Calculated properties

At the revTPSS level, monoclinic CuF₂ (P2₁/c, no. 14) shows a lattice constant a of 3.362 Å, a lattice constant b of 4.557 Å, a lattice constant c of 5.331 Å and a cell angle β of 120.01 degrees. In experiments on it, a = 3.294, b = 4.568, c = 5.358 Å (4.2 K, neutron powder diffraction, on the paper's own axes).
According to B3LYP, K2Cd(CN)4 (Fd-3m) has a lattice constant a of 13.074 Å. Experimentally, K2Cd(CN)4 (Fd-3m) has a = 12.87 Å (H1_1 (spinel type), diffraction).
According to r2SCAN0, C15 ScIr₂ has a lattice constant a of 7.317 Å. Experiment gives it a = 7.348 Å (C15).
According to vdW-DF3-opt2, cesium chromium oxide (Cs₂CrO₄) (Pnma, no. 62) has a lattice constant a of 8.372 Å, a lattice constant b of 6.240 Å and a lattice constant c of 11.100 Å. In experiments on it, a = 8.363, b = 6.226, c = 11.135 Å (diffraction, on the paper's own axes).
At the vdW-DF2 level, γ-CuTi-type ZrAg shows a lattice constant a of 3.580 Å and a lattice constant c of 6.826 Å. In experiments on it, a = 3.468, c = 6.603 Å (diffraction).
At the RPBE level, cubic spinel CdCr₂O₄ shows a lattice constant a of 8.761 Å. Experiment gives CdCr2O4 (Fd-3m) a = 8.589 Å (cubic spinel, single crystal, 10 K, x-ray diffraction).
At the vdW-DF3-opt2 level, rock-salt NdN shows a lattice constant a of 5.132 Å. As measured, NdN (Fm-3m) has a = 5.151 Å (NaCl type).
According to r²SCAN, manganese boride (Mn₃B₄) (Immm, no. 71) has a lattice constant a of 2.943 Å, a lattice constant b of 3.004 Å and a lattice constant c of 12.876 Å. Measurements on it find a = 2.96, b = 3.032, c = 12.86 Å (diffraction, on the paper's own axes).
At the revTPSS level, L10 FePt (P4/mmm, no. 123) shows a lattice constant a of 2.692 Å and a lattice constant c of 3.718 Å. As measured, it has a = 2.72, c = 3.72 Å (tetragonal, primitive tetragonal cell, X-ray powder diffraction).
According to optB86b-vdW, Heusler Co₂MnSn has a lattice constant a of 5.940 Å. When it is measured, a = 6.003 Å (powder XRD).
At the r2SCAN-L level, gold chloride (AuCl₃) (P2₁/c, no. 14) shows a lattice constant a of 6.586 Å, a lattice constant b of 11.159 Å, a lattice constant c of 6.532 Å and a cell angle β of 112.89 degrees. Measurements on AuCl3 (P21/c) find a = 6.57, b = 11.04, c = 6.44 Å (X-ray cell quoted from Acta Cryst. 11, on the paper's own axes).
According to HSE06+D3, monoclinic Cu₂GeS₃ (Cc, no. 9) has a lattice constant a of 6.365 Å, a lattice constant b of 11.164 Å, a lattice constant c of 6.354 Å and a cell angle β of 108.60 degrees. In experiments on it, a = 5.3 Å (on the paper's own axes).